First-principles data

- ordered HgS₀.₂₅Se₀.₅Te₀.₂₅ [P4̄m2, tetragonal]: LDA (remark: doubtful: it includes the strain energy of another functional's geometry) formation energy -0.20 eV/atom
- K₂SnH₅F [I4mm, tetragonal]: r²SCAN onset of strong absorption (10 per μm) 4.991 eV, reflectance at 589 nm 7.554 %, refractive index at 589 nm 1.758, extinction coefficient at 589 nm 0.000, refractive index at 193 nm 2.136, extinction coefficient at 193 nm 0.902
- W₂Co₃NiSi₆ (tungsten cobalt nickel silicide) [R3m, rhombohedral]: MACE-MPA-0 (machine-learned potential) formation energy -0.25 eV/atom
- CaMo₂O₅ (calcium molybdenum oxide) [Pmmn, orthorhombic]: PBEsol volume 12.8 Å³/atom
- La2Ni4InSi3 [P-4m2]: r²SCAN lattice constant a 4.168 Å, lattice constant c 9.834 Å, density 6.917 g/cm³, mean distance to the nearest neighbour 2.546 Å
- ordered Ta₀.₆Nb₀.₄C [Immm, orthorhombic]: PBEsol formation energy -0.67 eV/atom
- TaMnSe5 [P21/m], +1.5% uniaxial strain along [010], other dimensions held: HSE06 (remark: not the ground state) magnetic moment 0.56 μB/atom
- Ti₂CoPt₂CuAl₂ [P4̄m2, tetragonal]: PET-OMat-S (machine-learned potential) (remark: not the ground state; without LO-TO splitting) highest zone-center phonon 315 cm-1
- Li₂SiO₃ [Cmc2₁, orthorhombic], under uniaxial strain of +3.6% in the [010] direction: PBEsol static dielectric constant 6.6 [measured: unstrained Li2SiO3 (Cmc21): static permittivity = 6.7 (1 kHz to 10 MHz)]
- AuAlTi₂O₆ (gold aluminum titanium oxide) [P4/mmm, tetragonal], P = 6 GPa: r²SCAN lattice constant a 3.770 Å, lattice constant c 7.507 Å, density 6.468 g/cm³, mean distance to the nearest neighbour 2.007 Å, shortest distance from Al to its first shell of neighbours 2.370 Å, longest distance from Al to its first shell of neighbours 2.666 Å
- Sr₂LuO₃F [P4/nmm, tetragonal]: PBEsol volume 16.2 Å³/atom
- layered perovskite Sr2MoO4 [I4/mmm], -1% uniaxial strain along [001]: PBEsol+DMFT largest lasting moment of a d shell in the paramagnet 0.876 μB, largest instantaneous moment of a d shell 1.856 μB, mass enhancement of the quasiparticles 2.035
- ordered Ga₀.₂In₀.₈As₀.₂Sb₀.₈ [R3m, rhombohedral]: rMS-RPBEl (remark: doubtful: it includes the strain energy of another functional's geometry) formation energy -0.09 eV/atom
- C₈H₆N₂O₂Te₄ [P1̄, triclinic], biaxially strained by +1% in the (010) plane: rVV10 volume 14.8 Å³/atom
- Na₄SeO₅ [I4, tetragonal]: PBEsol formation energy -1.39 eV/atom
- Gd₂C (gadolinium carbide) [R3̄m, rhombohedral]: CHGNet 0.3.0 (machine-learned potential) elastic constant C44 2.51 GPa, Poisson's ratio (Hill average) 0.368, longitudinal speed of sound in a polycrystal 2.467 km/s, transverse speed of sound in a polycrystal 1.127 km/s, elastic Debye temperature 130.2 K
- WMoO6 [R3m], -1.5% biaxial strain in the (0001) plane, other dimensions held: HSE06+BSE binding energy of the lowest direct exciton 0.512 eV, refractive index at 589 nm with excitons 2.461
- CSe2 [Pbcn]: r²SCAN+D3(BJ) volume 29.7 Å³/atom
- NbMo intermetallic [C2/m, monoclinic]: LDA (remark: doubtful: it includes the strain energy of another functional's geometry) formation energy -0.08 eV/atom
- Mo₂Co₂Al intermetallic [Immm, orthorhombic]: EAM (force field) lowest optical phonon at the zone centre (negative if imaginary) 97.02 cm⁻¹
- Ti5WC2 [Pm]: rMS-RPBEl density of states within about 0.2 eV of the Fermi level 0.715 states/eV per atom
- ordered In₀.₃₇₅Ga₀.₆₂₅As [R3m, rhombohedral], P = 4 GPa: r²SCAN change in volume -5.293 %
- NiRhF₆ (nickel rhodium fluoride) [P312, trigonal]: r²SCAN formation energy -1.92 eV/atom
- Ca₃SeTe₂ [P3̄m1, trigonal]: M06-SX calculated band gap 2.52 eV
- AuNi2IO6 [R3], on the lattice of AgNi2IO6: HSE06 (remark: doubtful) calculated band gap 0.00 eV
- ordered In₀.₂₅Al₀.₇₅P₀.₅Sb₀.₅ [Cmm2, orthorhombic]: MACE-MPA-0 (machine-learned potential) bulk modulus 65 GPa
- BaCuSO [Pmmm, orthorhombic], under uniaxial strain of -1.5% in the [001] direction: r²SCAN calculated band gap 0.00 eV
- C₆H₆N₂O₂Te [P1̄, triclinic], biaxially strained by +1% in the (001) plane: HSE06+D3(BJ) calculated smallest direct gap 3.069 eV, hole mass (harmonic mean over directions) 2.128 m_e
- VCu₂ intermetallic [Immm, orthorhombic]: PBEsol bulk modulus 184 GPa
- C₄H₆N₄O₃S₂ [P1̄, triclinic], P = 3 GPa: HISS electron effective mass 2.17 m_e
- NbCo₄Ge₅ (niobium cobalt germanide) [P4/mmm, tetragonal]: PBEsol density of states within about 0.2 eV of the Fermi level 0.799 states/eV per atom, spin polarisation near the Fermi level -35.60 %, largest spin moment on one atom 0.752 μB
- C₁₅H₁₀O₂ [P1̄, triclinic], P = 2 GPa: BEEF-vdW volume 9.1 Å³/atom [measured: C15H10O2 (P-1) at ambient pressure: volume = 9.78 Å³/atom (296 K, diffraction)]